First-principles data

* SnPbSe2 (P4/mmm): DFT (LDA) (remark: without LO-TO splitting) maximum zone-center phonon frequency (no LO-TO splitting) 107 cm-1
* 2H-CuScO2 (P6_3/mmc), pressurized to 2.5 GPa: mBEEF V/N 12.8 A^3/atom [lab value: CuScO2 (P63/mmc) at ambient pressure: volume = 12.77 Å³/atom (50 K, diffraction)]
* NbTaLi2O6 (Amm2), +1% isotropic strain within the (001) plane: revPBE0+SOC theoretical band gap 5.88 eV
* Mo5Nb3 (P-4m2): PET-OMAD-S (machine-learned potential) Voigt–Reuss–Hill shear modulus 71.48 GPa, Young's modulus E in the Hill approximation 193.3 GPa, second-order elastic constant C11 307.6 GPa, second-order elastic constant C12 198.6 GPa, second-order elastic constant C13 147.7 GPa, second-order elastic constant C33 358.1 GPa
* L12 InAg3, +1% strain along [111], no Poisson relaxation: PET-OMAD-S (machine-learned potential) frequency of the lowest Γ-point optical mode (negative values denote imaginary frequencies) 88.79 cm-1
* Ca4AsS2Cl (I4/mmm): WC V/N 23.6 A^3/atom
* full-Heusler Fe2MnSi, +1.6% biaxial strain in (110), no Poisson relaxation: hybrid DFT (HSE06) (remark: doubtful; without LO-TO splitting) maximum zone-center phonon frequency (no LO-TO splitting) 305 cm-1
* r-BN, ε_[11-20] = -3%, uniaxial: rMGGAC theoretical band gap 4.95 eV [lab value: unstrained BN (3-layer polytype, R3m): optical gap = 5.95 eV (8 K, micro-photoluminescence)]
* Zn3CdSSeTe2 (Cm): PET-MAD-S 1.6 (machine-learned potential) formation energy from the elements -0.71 eV atom⁻¹
* AlAu2Pd2 (I4/mmm): PET-OMAD-S (machine-learned potential) second-order elastic constant C44 63.29 GPa, Hill-averaged Poisson ratio 0.390, aggregate compressional wave velocity VP 3.977 km s⁻¹, transverse wave speed cT in a polycrystalline solid 1.690 km s⁻¹, ΘD (elastic) 229.4 K
* CrSbF6 (R-3): TM electron effective mass m* 1.10 mₑ
* ordered MgS0.75Te0.25 (R3m): PET-OMAD-S (machine-learned potential) frequency of the lowest Γ-point optical mode (negative values denote imaginary frequencies) 37.93 cm-1
* NaLiZnTe2 (P3m1): optB86b-vdW V/N 26.1 A^3/atom
* ordered Ga0.4Al0.6Sb (Cm): DFT (r2SCAN) theoretical Eg (direct) 1.270 eV
* InNiLa2C (P4/mmm): DFT (PBEsol) bulk modulus B 85 GPa
* AgHSe (Aem2): SCAN+rVV10 V/N 19.9 A^3/atom